First-principles data

α-B, uniaxial [1-100] strain of +3%, laterally clamped by LDA → calculated minimum direct band gap 2.009 eV [measured: B (amorphous): smallest direct gap = 1.38 eV (film, from spectral dependence of imaginary permittivity, optical constants)]
Sn2O3 in Cmcm by HSE06@PBE → calculated minimum direct band gap 2.800 eV
Li2TaNbO6 in R-3 by GLLB-SC → calculated minimum direct band gap 5.322 eV
ordered ZnS0.5Se0.5 in P-4m2, 3 GPa by PBE → calculated minimum direct band gap 1.643 eV
YTaO4 in P-4m2, 12 GPa by r²SCAN0 → calculated minimum direct band gap 5.388 eV [measured: YTaO4 (C2/c) at ambient pressure: band gap = 5.0 eV (transmittance)]
TiO2 in Pnma by PBEsol0 → calculated minimum direct band gap 5.391 eV [measured: TiO2 (anatase, I41/amd): smallest direct gap = 3.98 eV (experiment quoted from earlier work)]
thortveitite-type Mg2As2O7 by HSE06@PBE → calculated minimum direct band gap 5.322 eV
B2 CsBr by GW (G₀W₀@LDA) → calculated minimum direct band gap 6.671 eV [measured: band gap = 7.3 eV]
NbN in I41md by WC → calculated minimum direct band gap 0.656 eV
Ba2ZrTiO6 in Pmm2, -0.75% uniaxial strain along [001] by r2SCAN → calculated minimum direct band gap 3.100 eV
ordered BiBr0.5I0.5Cl2, two-dimensional crystal, +0.5% in-plane biaxial strain by HSE06@PBE → calculated minimum direct band gap 3.959 eV
YH3O3 in P63 by HSE06@PBE → calculated minimum direct band gap 5.952 eV
WSTe in R3m, cell parameters taken from ReSTe by LDA → calculated minimum direct band gap 1.575 eV
Ga6N5P in Cm by mBJ → calculated minimum direct band gap 0.737 eV
ordered Mg2Ge0.5Si0.5O4 in P3m1, uniaxial [0001] strain of +1.6%, laterally clamped by PBEsol → calculated minimum direct band gap 3.762 eV
ordered Hf0.25Zr0.75S2 in I-42m by PBEsol → calculated minimum direct band gap 1.015 eV
LaYSc2O6 in P-3m1 by PBEsol → calculated minimum direct band gap 3.259 eV
orthorhombic CsPbBr3 by LDA → calculated minimum direct band gap 2.772 eV
ordered Mg0.5Cd0.5Te in R3m by PBE → calculated minimum direct band gap 1.238 eV
Ga2GeSiO7 in Cm by PBE+D3 → calculated minimum direct band gap 2.837 eV
Na2H2OSe in Pm, 12 GPa by HSEsol → calculated minimum direct band gap 3.631 eV
rutile HfO2 in P42/mnm by GW (G₀W₀@PBE) → calculated minimum direct band gap 5.438 eV [measured: HfO2 (phase not stated): smallest direct gap = 5.9 eV]
Cu2O in Pn-3m, +1.5% strain applied along the [111] axis by GW (G₀W₀@PBE) (remark: doubtful: the result may have an error that comes from the set-up or the analysis) → calculated minimum direct band gap 1.058 eV [measured: unstrained Cu2O (cuprite, Pn-3m): band gap = 2.17 eV]
calcite-type GaBO3 in R-3c by PBEsol → calculated minimum direct band gap 4.160 eV